Calculated properties

| Compound | Symmetry | Case | Theory | Remark | Calculated width of the largest electronic gap close to E_F [eV] | Calculated energy gap between occupied and unoccupied states [eV] | experiment |
|---|---|---|---|---|---|---|---|
| ordered Sn0.2Si0.8C | I-4, tetragonal | Sn_Si⁰, supercell of 30 atoms | DFT (LDA) | - | 1.569 | 1.569 | - |
| Hf3SnO8 | Immm, orthorhombic | v_Hf⁰ (site 2 of 2), supercell of 24 atoms | DFT-PBE | doubtful | 1.677 | 0.042 | - |
| ordered W0.75Mo0.25S2 | P-6m2, hexagonal | v_S⁰ (site 2 of 4), supercell of 48 atoms | r2SCAN+D3(BJ) | - | 0.512 | 0.512 | W0.75Mo0.25S2 (alloy, P63/mmc): band gap 2.27 eV (1 layer, 300 K, scanning tunnelling spectroscopy) |
| Ga5AlN6 | Cm | - | HSEsol | - | 3.283 | 3.283 | - |
| Ge2Si | I-4m2 | Sb substituting for Ge (next to 4 Si), 25% Sb | DFT-r2SCAN | - | 0.651 | 0.000 | - |
| ordered CuIn0.5Al0.5O2 | P-3m1, trigonal | - | DFT-PBE | - | 0.725 | 0.725 | - |
| ordered Sn0.25Si0.75O2 | Immm, orthorhombic | - | DFT (LDA) | - | 3.647 | 3.647 | - |
| ordered PbSe0.5Te0.5 | R-3m, rhombohedral | Te_i⁰, supercell of 28 atoms | HSEsol | - | 0.785 | 0.785 | undoped PbSe0.5Te0.5 (alloy, Fm-3m): band gap 0.3 eV (300 K, optical gap) |